At the LDA level, pyrochlore Nd2Zr2O7 shows a longitudinal speed of sound of 6.92 km/s, a transverse speed of sound of 3.83 km/s and a Debye temperature of 535 K. In experiments on it, the Debye temperature is 514 K (pyrochlore, powder, calorimetric, heat capacity).
According to RPBE, C15 Laves phase CeIr2 has a spin moment of Ce of 0.00 μB.
At the revPBE+D3 level, scheelite-type EuWO4 (remark: D3 may have made this false) shows a spin moment of Eu of 6.61 μB and a spin moment of W of 0.07 μB.
At the r2SCAN, harmonic level, sulvanite Cu3VS4 (P-43m) shows a highest phonon at Γ with LO-TO splitting of 460 cm⁻¹.
At the GGA-PBE level, Fe2SiO4 (Pnma) shows a spin moment of Fe of 3.35 μB. In experiments on it, the ordered moment is 3.83 μB (fayalite, for Fe, 35 K, M2 site, neutron diffraction).
According to r2SCAN0, C16 Zr2Ni has a net moment of 0.03 μB/atom.
At the G₀W₀@HSE06 level, Mg2Pb (Fm-3m) (single point on the r2SCAN geometry) shows a calculated least direct gap of 0.67 eV.
According to G₀W₀@r2SCAN, Ag2VI3O11 (Pbca) (cell and ions relaxed in r2SCAN+rVV10) has a calculated band gap of 2.43 eV.
At the vdW-DF-cx level, Ag7AsS6 (P213) shows a volume of 19.9 Å³/atom. Experiment gives it a volume of 20.52 Å³/atom (diffraction).
At the HSE06, corrected for spin-orbit coupling level, Pb3O4 (P42/mbc) shows a calculated least direct gap of 2.14 eV.
According to r2SCAN0, KF (Fm-3m) has a static permittivity of 5.3. In experiments on it, the static permittivity is 5.5 (NaCl type, infrared reflectivity oscillator fit).
According to HSE06, GdB6 (Pm-3m) has a lattice constant a of 4.094 Å. Experiment gives it a = 4.13 Å (CaB6 type (D21)).
At the r²SCAN level, spinel Sn3N4 (Fd-3m) shows an energy of formation of 0.08 eV/atom.
At the r2SCAN+rVV10 level, γ-Ge3N4 (Fd-3m) shows an isotropic shear modulus of 183 GPa, an isotropic Young's modulus of 443 GPa, an isotropic Poisson's ratio of 0.207, an elastic constant C11 of 410 GPa, an elastic constant C12 of 173 GPa and an elastic constant C13 of 173 GPa. Experiment gives it a shear modulus of 141 GPa (γ, spinel, nanoindentation).
According to r²SCAN, C15 HfZn2 has a cohesive energy of 3.41 eV per atom.
At the an optimally tuned hybrid with spin-orbit coupling level, RbCuZrS3 (Cmcm) (single point on the r2SCAN geometry) shows a calculated least direct gap of 1.84 eV. Experiment gives it a band gap of 1.44 eV (diffuse reflectance).
At the PBE0 level, monazite CePO4 shows a net moment of 0.17 μB/atom.
At the r2SCAN+rVV10 level, rock salt EuTe shows a bulk modulus of 38 GPa. Experiment gives EuTe (Fm-3m) a bulk modulus of 35.7 GPa (77.6 K).
At the r2SCANh level, NdAlGe (I4_1md) shows an energy of formation of -0.82 eV/atom.
According to r²SCAN, VCo3 (P63/mmc) has a spin moment of V of 1.21 μB and a spin moment of Co of 1.20 μB.
At the GGA-PBE level, cubic SrTiO3 (Pm-3m) shows a volume of 12.2 Å³/atom. In the lab, SrTiO3 (Pm-3m) shows a volume of 11.85 Å³/atom (diffraction).
According to B3LYP, pyrite-type NiS2 (Pa-3) has an isotropic shear modulus of 57.3 GPa, an isotropic Young's modulus of 138 GPa, an isotropic Poisson's ratio of 0.203, an elastic constant C11 of 148 GPa, an elastic constant C12 of 42.1 GPa and an elastic constant C13 of 42.1 GPa.
According to r²SCAN, CsCl-type RuGa has a spin moment of Ru of 0.00 μB.
According to r²SCAN, chalcopyrite ZnSnP2 (I-42d) has an energy of formation of -0.27 eV/atom. Measurements on it find a formation enthalpy of -86.6 kJ/mol.